First-principles data

wurtzite indium arsenide, In-site Au, site fraction 1/18
functional: r²SCAN
unit-cell edge length a: 4.286 Å
cell parameter along the c axis: 7.098 Å
doped-site bond distance d_avg, averaged over the 4 nearest neighbours: 2.533 Å
change in average atomic volume: -0.878 %

In4Ga2P5As (space group Pm)
functional: r²SCAN
unit-cell edge length a: 5.795 Å
unit-cell parameter b: 4.082 Å
cell parameter along the c axis: 12.29 Å

TaPd6Al (space group P4/mmm)
functional: r²SCAN
unit-cell edge length a: 3.908 Å
cell parameter along the c axis: 7.779 Å

Sn4Zn3AgBa2 (space group P-4m2)
functional: r²SCAN
unit-cell edge length a: 4.770 Å
cell parameter along the c axis: 11.38 Å

scheelite-type barium tungstate (space group I4_1/a), W-site Ce, site fraction 1/4
functional: GGA-PBEsol
unit-cell edge length a: 5.710 Å
cell parameter along the c axis: 12.32 Å
doped-site bond distance d_avg, averaged over the 4 nearest neighbours: 2.028 Å
change in average atomic volume: 1.829 %

AlNi8Zr3 (space group Cm), Zr-site Nb (next to 1 Al, 12 Ni and 3 Zr), site fraction 1/9
functional: r²SCAN
unit-cell edge length a: 8.341 Å
unit-cell parameter b: 4.816 Å
cell parameter along the c axis: 8.358 Å
doped-site bond distance d_avg, averaged over the 16 nearest neighbours: 2.859 Å
change in average atomic volume: -0.648 %

CdAg4Ge2S7 (space group Cc), S-site As (site 2 of 7), site fraction 1/14
functional: HSE06
unit-cell edge length a: 17.62 Å
unit-cell parameter b: 6.901 Å
cell parameter along the c axis: 10.76 Å
doped-site bond distance d_avg, averaged over the 4 nearest neighbours: 2.522 Å
change in average atomic volume: 1.214 %

ZrLa2CaO6 (space group R3), La-site Hf (site 2 of 2), site fraction 1/6
functional: GGA-PBEsol
unit-cell edge length a: 5.876 Å
cell parameter along the c axis: 14.44 Å
doped-site bond distance d_avg, averaged over the 6 nearest neighbours: 2.124 Å
change in average atomic volume: -2.415 %

Ni4Mn (space group C2/m)
functional: r²SCAN
unit-cell edge length a: 4.417 Å
unit-cell parameter b: 2.550 Å
cell parameter along the c axis: 10.12 Å
theoretical density: 8.528 g/cm^3
mean nearest-neighbour distance: 2.473 Å
mean nearest-neighbour (NN) distance of manganese for a coordination number of 12: 2.530 Å

MoSc2Si2 (space group P4/mbm)
functional: r²SCAN
unit-cell edge length a: 6.683 Å
cell parameter along the c axis: 3.844 Å
theoretical density: 4.682 g/cm^3
mean nearest-neighbour distance: 2.559 Å
smallest interatomic separation: 2.419 Å

PtScGe (space group Pnma)
functional: r²SCAN
unit-cell edge length a: 6.644 Å
unit-cell parameter b: 4.221 Å
cell parameter along the c axis: 7.428 Å
expt.: a = 6.589 Å (Guinier powder X-ray diffraction, on the paper's own axes)

NiCo3Ge8 (space group C2)
functional: r²SCAN
unit-cell edge length a: 5.635 Å
unit-cell parameter b: 10.79 Å
cell parameter along the c axis: 5.626 Å